DFT results

Q: What does rVV10 give for Fe substituting for Ta in TaMoS4 (space group R3m) (1 in 4)?
A: The substitutional energy is 1.58 eV.

Q: What does r²SCAN give for Cr on the Si site in Mg2SiO4 (dimagnesium silicate) (space group P-3m1) (1 in every 6 substituted) (remark: doubtful)?
A: The maximum atom-resolved spin moment is 1.608 μ_B.

Q: What does GGA-PBEsol give for Pt substituting for Zn in ilmenite-type ZnSiO3 (space group R-3) (7.14% Pt)?
A: The cell spin magnetic moment is 2 μ_B and the maximum atom-resolved spin moment is 1.193 μ_B.

Task: estimate the HSE result for KGeNO (space group Pca21).
Answer: calculated direct gap E_g,dir 4.469 eV

When Fe3PO7 (R3m) is measured, the ordered moment is 4.3 μB (rhombohedral, non-centrosymmetric, powder, for Fe).
Q: What does GGA-PBEsol give for grattarolaite (Fe3PO7) (remark: not the ground state)?
A: The maximum atom-resolved spin moment is 3.712 μ_B.

Task: estimate the HSE result for beta-Co2As2O7 (space group C2/m).
Answer: minimum nearest-neighbour distance 1.671 Å

Q: What does DFT-LDA give for a two-dimensional crystal of CdI2-type vanadium dibromide (number of layers: 1) (remark: not the ground state)?
A: The maximum atom-resolved spin moment is 2.530 μ_B.

Q: What does v2-sregTM give for a slab cut parallel to the (11-20) plane of SrAgCu (~11 Å thick)?
A: The calculated band gap E_g is 0.00 eV.

Task: estimate the mBEEF result for a neutral Mn interstitial in InMnVF6 (space group P312) (27-atom supercell).
Answer: cell spin magnetic moment 28 μ_B and maximum atom-resolved spin moment 4.649 μ_B

Task: estimate the GGA-PBEsol result for a neutral N vacancy (next to 5 In and 1 Sc) in Sc2In3GaN6 (space group Pm) (24-atom supercell, referenced to the pure elements).
Answer: energy of formation 1.56 eV

Task: estimate the HSE12s result for Li5Sc3 (space group Cmmm).
Answer: calculated band gap E_g 0.00 eV

Task: estimate the r2SCAN+D4 result for a neutral Ag vacancy in Cs2AgF5 (space group P4/mmm) (32-atom supercell, referenced to the pure elements).
Answer: energy of formation 5.41 eV

Q: What does optB88-vdW give for a neutral Zn vacancy in BaSr2Zn (space group P4mm) (32-atom cell)?
A: The near-Fermi-level density of states (DOS, window half-width ≈ 0.4 eV) is 1.067 states/eV per atom.

Q: What does r²SCAN give for KInH (space group R-3m)?
A: The calculated band gap E_g is 0.00 eV.

Task: estimate the BEEF-vdW result for a slab cut parallel to the (100) plane of YAu (~11 Å thick).
Answer: calculated band gap E_g 0.00 eV

Q: What does PET-MAD-S 1.6 (machine-learned potential) give for Sc3Te4 (space group C2/m) (remark: without LO-TO splitting)?
A: The highest optical phonon frequency at Γ is 249 cm⁻¹.

Q: What does HSE give for CrIr3 (space group Pmmn)?
A: The near-Fermi-level density of states (DOS, window half-width ≈ 0.2 eV) is 0.692 states/eV per atom.

Q: What does r²SCAN give for Sb substituting for P in Ni5InP (space group P4/mmm) (1 in 4) (remark: doubtful: the average over energy may be far from the value at the Fermi level itself, and can even change the other way)?
A: The near-Fermi-level density of states (DOS, window half-width ≈ 0.4 eV) is 0.419 states/eV per atom.

Task: estimate the r2SCAN+SOC result for Lu substituting for Cr in Cr (space group Im-3m) (1 in 32).
Answer: substitutional energy 2.77 eV

Q: What does HSEsol give for MgLaCu2Al(100) surface (space group I-4m2) (4.1 Å thick film)?
A: The calculated band gap E_g is 0.00 eV.

Task: estimate the GGA-PBEsol result for neutral Nb on the Co site (site 4 of 4) in Mg3NbCo8 (space group P3m1) (36-atom supercell, referenced to the pure elements).
Answer: energy of formation 0.89 eV

Q: What does r2SCAN+SOC give for Hf5CN4(110) surface (space group I4/mmm) (9.0 Å thick film) (remark: doubtful: it includes the strain energy of another functional's geometry)?
A: The surface formation energy is 1.66 J/m^2.

Task: estimate the r²SCAN result for the (110) surface of RhPSe (space group P213) (8.2 Å film).
Answer: electron affinity (EA) 4.62 eV

Q: What does r²SCAN give for Bi on the Ge site in thortveitite-type indium digermanate (1 in every 6 substituted)?
A: The calculated occupied-unoccupied gap is 0.499 eV.

Q: What does DFT-LDA give for a neutral La interstitial in La4Pt (space group I4/m) (25-atom supercell, Pt-rich conditions) (remark: doubtful: it includes the strain energy of another functional's geometry)?
A: The energy of formation is -0.08 eV.

Task: estimate the HSE06+D3(BJ) result for Hf2ZrV2Se10 (space group C2/m).
Answer: net magnetic moment μ 0.18 Bohr magnetons per atom

Q: What does HSE06+D3 give for a sheet of Li2H6PtO6 (space group P-3) (2 layers)?
A: The IP is 5.62 eV.

Q: What does HSEsol give for LuH2Br (space group R-3m)?
A: The calculated band gap E_g is 2.18 eV.

Task: estimate the r2SCAN+D3(BJ) result for Pb on the Ag site in AgC4N3 (silver(I) tricyanomethanide) (space group Ima2) (1 in every 4 substituted).
Answer: cell spin magnetic moment 1 μ_B and maximum atom-resolved spin moment 0.192 μ_B

Task: estimate the HSE result for Zr3Rh2AuAl3(10-10) surface (space group P-62m) (18.8 Å thick film) (remark: doubtful: it includes the strain energy of another functional's geometry).
Answer: surface formation energy 2.17 J/m^2

Q: What does vdW-DF2 give for LaIrGe2Si(100) surface (space group I4mm) (6.6 Å thick film) (remark: doubtful)?
A: The near-Fermi-level density of states (DOS, window half-width ≈ 0.2 eV) is 0.423 states/eV per atom.

Q: What does HISS give for Sr2SbSnP(010) surface (space group P21/m) (4.4 Å thick film)?
A: The electron affinity (EA) is 3.18 eV.